First-principles data

Compound & Space group & Case & Theory & Result & measured \\
\hline
Sc$_{2}$BiSbSe$_{6}$ & No. 8 & +4.5% shear strain between [001] and [010] & rVV10 & mean electron effective mass 0.40 m_e & - \\
ordered Ag$_{2}$GeS$_{2}$Te$_{0.5}$Se$_{0.5}$ & No. 8 & -2% biaxial strain in the (001) plane & GW (G0W0@r2SCAN) & computed smallest direct gap 1.350 eV & - \\
Pd2CuIn & P4/mmm & +1% biaxial strain in the (110) plane & WC & density of states within about 0.2 eV of the Fermi level 0.218 states/eV per atom & - \\
UPtSn & No. 189 & - & r²SCAN & volume 23 Å³/atom & UPtSn (F-43m): volume 24.14 Å³/atom (diffraction) \\
Fr2NiF6 & Fm-3m & -0.75% biaxial strain in the (001) plane & DSH & computed band gap 8.1 eV & - \\
Pb$_{3}$Cd$_{2}$S$_{3}$Te$_{2}$ & No. 160 & - & mBEEF & hole mass (harmonic mean over directions) 0.504 m_e & - \\
Co2Pt2Ni3 & R-3m & - & GGA-PBEsol & volume 12 Å³/atom & - \\
Mg$_{3}$Cu$_{2}$In$_{2}$ & No. 166 & - & r2SCAN+rVV10 & formation energy -0.1 eV/atom & - \\
Ag$_{3}$TeO$_{3}$F$_{3}$ & No. 146 & - & r²SCAN & volume 14 Å³/atom & - \\
Mo$_{2}$IrCo$_{2}$Pt$_{3}$ & No. 25 & - & GGA-PBEsol & formation energy -0.2 eV/atom & - \\
Ru$_{3}$Ge & No. 194 & - & HSE & density of states within about 0.2 eV of the Fermi level 0.962 states/eV per atom; elastic constant C11 330.5 GPa; elastic constant C12 299.7 GPa; elastic constant C13 215.3 GPa; elastic constant C33 497.4 GPa; elastic constant C44 -7.67 GPa & - \\
TiHf$_{2}$VO$_{8}$ & No. 21 & -2% biaxial strain in the (100) plane & HSE12 & net magnetic moment 0.1 μB/atom & - \\
t-hafnia & - & +1.6% uniaxial strain along [110], other dimensions held & PET-OMat-S (machine-learned potential) & energy relative to the unstrained cell 4.066 meV/atom; uniaxial stress, positive in tension 7.184 GPa & - \\
La4Ge2SSe & Cmmm & at 1 GPa & GGA-PBEsol & volume 27 Å³/atom & - \\
TaRu & No. 123 & +0.5% biaxial strain in the (100) plane & LDA & volume 15 Å³/atom & unstrained TaRu (P4/mmm): volume 15.37 Å³/atom (diffraction) \\
MnFe2Al3 & Cmmm & at 8 GPa & GGA-PBEsol & longest distance from Mn to its first shell of neighbours 2.872 Å; change in volume -4.152 % & - \\